## ScVO4 (P3112)
r2SCAN results
energy of formation: -3.01 eV/atom

## P₄S₄ (R3m)
r2SCAN+D4 results
density: 1.97 g/cm³
energy above competing phases: 63 meV/atom
expt.: P4S4 (α, C2/c): density = 2.22 g/cm³ (290 K, monoclinic)

## NaSrAs (P-62m)
HSE06 results
calculated least direct gap: 1.60 eV

## CrB-type ZrPd(110) surface
r2SCAN results
work function: 4.24 eV

## La2GaGe2 (Immm)
r2SCAN results
density: 6.60 g/cm³
energy above competing phases: 108 meV/atom
cohesive energy: 4.47 eV/atom
states at Fermi level: 0.66 per eV per atom

## NaWF₄ (C2/c)
r2SCAN results
energy of formation: -2.61 eV/atom

## Fe6RhP (I4/mmm)
r2SCAN results
net moment: 2.23 μB/atom

## HfNbIr₂Si₂ (P2₁/m)
r2SCAN results
volume: 15.2 Å³/atom

## BaAg₂O₂ (I4₁/amd)
PBEsol results
net moment: 0.00 μB/atom

## LuTaOs₂ (Fm-3m)
r2SCAN results
net moment: 0.00 μB/atom

## Th₂N₂Se (P-3m1)
the Wannier-Mott model (on r2SCAN's masses and permittivity) results
binding energy of the exciton by the Wannier-Mott model: 0.074 eV
radius of the exciton by the Wannier-Mott model: 13.2 Å

## TiWC₂ (P6₃/mmc), compare: mixture
LDA against the same mixture results
energy in LDA above the mixture of its competing phases: -14 meV per atom

## NaMoO₂(IO₄) (P2₁2₁2)
r2SCAN+rVV10 results
volume: 13.8 Å³/atom

## BaRh₂O₄ (R-3m)
r2SCAN results
energy of formation: -1.52 eV/atom

## Cs₂CuMnCl₆ (C2/m)
r2SCAN results
calculated band gap: 0.11 eV

## SiS2 (P3121)
rev-vdW-DF2 results
strongest Raman line above 50 cm⁻¹: 291 cm⁻¹
highest vibration at Γ, without the longitudinal shift: 524 cm⁻¹
expt.: SiS2 (bulk chain structure of edge-sharing tetrahedra, Ibam): highest zone-centre phonon = 630 cm⁻¹ (Raman)

## BaSrIn₂Ge₂ (P6₃/mmc)
r2SCAN results
net moment: 0.00 μB/atom

## LiBO2 (P41212)
r2SCAN results
density: 2.85 g/cm³
energy above competing phases: 17 meV/atom
cohesive energy: 5.91 eV/atom
expt.: LiBO2 (phase not stated): density = 2.18 g/cm³ (298 K, monoclinic)

## PdICl (Pc)
HSE06 results
calculated least direct gap: 1.59 eV

## AgF (P63/mmc)
r2SCAN results
net moment: 0.00 μB/atom

## olivine-type Mg₂SiSe₄
HSEsol results
volume: 22.9 Å³/atom

## Ni₂MoGa (I4/mmm)
PBE results
volume: 12.9 Å³/atom

## Na2Cu6S5 (I-4m2)
r2SCAN results
density: 4.61 g/cm³
energy above competing phases: 57 meV/atom
cohesive energy: 3.59 eV/atom
states at Fermi level: 0.51 per eV per atom

## Fe₃Co₃AsP₂ (Imm2)
r2SCAN results
density: 6.82 g/cm³
energy above competing phases: 129 meV/atom
cohesive energy: 4.44 eV/atom
states at Fermi level: 0.24 per eV per atom